{"compound": "ordered Ga0.75Al0.25N", "space_group": "Amm2", "system": "uniaxially strained by +3% along [001]", "measured": "Ga0.75Al0.25N (alloy, P63mc): band gap = 3.95 eV (film, 106 nm, 300 K, spectroscopic ellipsometry)", "method": "hybrid DFT (HSE06)", "calculated lowest direct bandgap [eV]": 3.371}
{"compound": "SnZnMg", "space_group": "P6_3/mmc", "method": "hybrid DFT (HSE06)", "remark": "doubtful: it includes the strain energy of another functional's geometry", "ΔEf [eV/atom]": -0.01}
{"compound": "sodium indate (NaInO2)", "space_group": "R3m", "measured": "NaInO2 (R-3m): band gap = 3.9 eV (powder)", "method": "r2SCAN0", "calculated lowest direct bandgap [eV]": 4.541}
{"compound": "B3 beryllium selenide", "system": "biaxially strained by +1.5% in the (001) plane", "method": "DFT (r2SCAN)", "strain energy Es [meV per atom]": 3.322, "average in-plane stress (tensile positive) [GPa]": 2.068}
{"compound": "Al2Ga4BAs7", "space_group": "R3m", "method": "hybrid DFT (HSE06)", "calculated lowest direct bandgap [eV]": 0.691, "reciprocal of the direction-averaged inverse hole effective mass [mₑ]": 0.171}
{"compound": "NaRb2TlF6", "space_group": "R-3", "system": "-2.25% biaxial strain in the (0001) plane, other dimensions held", "method": "DFT (PBEsol)", "calculated lowest direct bandgap [eV]": 3.822}
{"compound": "CdHgS2", "space_group": "R3m", "system": "at 6 GPa", "method": "HISS", "calculated lowest direct bandgap [eV]": 1.602}
{"compound": "Pt3STe3Se2", "space_group": "R3", "method": "PET-OMat-S (machine-learned potential)", "remark": "doubtful: it includes the strain energy of another functional's geometry", "mixing energy relative to Pt3SSe5 and Pt3STe5 in the R3 structure [meV per atom]": 8.086}
{"compound": "InBi2Se4Cl", "space_group": "C2/m", "method": "DFT (PBEsol)", "cell length a [angstrom]": 12.78, "lattice parameter b [angstrom]": 4.039, "c-axis lattice parameter [angstrom]": 8.758, "density ρ [g/cm³]": 7.205, "average distance from each atom to its closest neighbor [angstrom]": 2.803, "conventional unit-cell parameter β [deg]": 115.6}
{"compound": "RhNiIn2", "space_group": "P4/mmm", "method": "DFT (r2SCAN)", "cell length a [angstrom]": 4.539, "c-axis lattice parameter [angstrom]": 3.092, "density ρ [g/cm³]": 10.20, "average distance from each atom to its closest neighbor [angstrom]": 2.746, "average bond length from In to its 8 closest atoms [angstrom]": 2.746}
{"compound": "K2SBr6", "space_group": "Fm-3m", "method": "PET-MAD-S 1.6 (machine-learned potential)", "remark": "without LO-TO splitting", "highest phonon wavenumber at q = 0 (without LO–TO splitting) [1/cm]": 317}
{"compound": "Ti5Pd", "space_group": "Cmmm", "system": "+1% uniaxial strain along [100]", "method": "BEEF-vdW", "density of states within about 0.2 eV of the Fermi energy [states/eV per atom]": 1.473, "strain energy Es [meV per atom]": 0.162, "tension-positive uniaxial stress [GPa]": 0.157}
{"compound": "kotulskite (palladium monotelluride)", "system": "uniaxially strained by -0.75% along [0001]", "measured": "unstrained PdTe (NiAs type, P63/mmc): band gap = 0 eV (a metal, no gap)", "method": "HISS", "calculated band gap Eg [eV]": 0.00}
{"compound": "HgP2", "space_group": "C2/m", "method": "hybrid DFT (HSE06)", "density of states within about 0.2 eV of the Fermi energy [states/eV per atom]": 0.277, "average electron speed at the Fermi level [10⁵ m/s]": 9.839}
{"compound": "RuOsSrO6", "space_group": "P312", "method": "DFT (LDA)", "remark": "doubtful: it includes the strain energy of another functional's geometry", "ΔEf [eV/atom]": -1.84}
{"compound": "BiGaO2S", "space_group": "P4mm", "method": "DFT (LDA)", "mean atomic volume [Å^3/atom]": 15.6}
{"compound": "Au5Ca", "space_group": "F-43m", "system": "same cell size and shape as SrAu5", "measured": "unstrained Au5Ca (AuBe5 type, F-43m): band gap = 0 eV (a metal, no gap)", "method": "DFT (PBEsol)", "calculated band gap Eg [eV]": 0.00}
{"compound": "Zr2Hf2CN3", "space_group": "P3m1", "method": "optB88-vdW", "density of states within about 0.2 eV of the Fermi energy [states/eV per atom]": 0.265}
{"compound": "cubic magnesium silicide", "system": "+3% biaxial strain in (110), no Poisson relaxation", "method": "DFT (r2SCAN)", "average distance from each atom to its closest neighbor [angstrom]": 2.770, "minimum distance from Mg to its nearest neighbors [angstrom]": 2.770, "maximum first-shell Mg–neighbour separation r_max [angstrom]": 2.820}
{"compound": "SnHgNa2SeS3", "space_group": "P1", "method": "DFT (r2SCAN)", "electron effective mass [mₑ]": 0.29}
{"compound": "AlIn2As2Sb", "space_group": "Imm2", "method": "BEEF-vdW", "ΔEf [eV/atom]": -0.21}
{"compound": "ordered MgS0.2Se0.8", "space_group": "R3m", "method": "SevenNet-l3i5+D3(BJ) (machine-learned potential)", "GH [GPa]": 15.33, "Hill Young's modulus EH [GPa]": 41.69, "elastic stiffness c11 [GPa]": 74.69, "elastic stiffness c12 [GPa]": 39.37, "elastic stiffness c13 [GPa]": 33.96, "elastic stiffness c33 [GPa]": 82.21}
{"compound": "BeK4As2", "space_group": "R-3m", "method": "GAM", "calculated lowest direct bandgap [eV]": 0.860}
{"compound": "Al2Te2ClBr", "space_group": "Cm", "method": "rVV10", "reciprocal of the direction-averaged inverse hole effective mass [mₑ]": 0.514, "GH [GPa]": 7.40, "Hill Young's modulus EH [GPa]": 19.16, "Poisson's ratio (Voigt–Reuss–Hill average)": 0.294}